Calculations on gamma-AlLiO2 with r²SCAN yield a bulk modulus of 101 GPa.
With LDA+SOC, we obtain for BaTaO3 [Pm-3m] a density of states within about 0.2 eV of the Fermi level of 0.233 states/eV per atom.
With GGA-PBE, we obtain for TiV3O8 [Imm2] a volume of 10 Å³ per atom.
With PET-OMat-S (machine-learned potential), we obtain for wurtzite GaP [P63mc] a volume of 21 Å³ per atom. As measured, GaP (F-43m) has a volume of 20.24 Å³/atom (diffraction).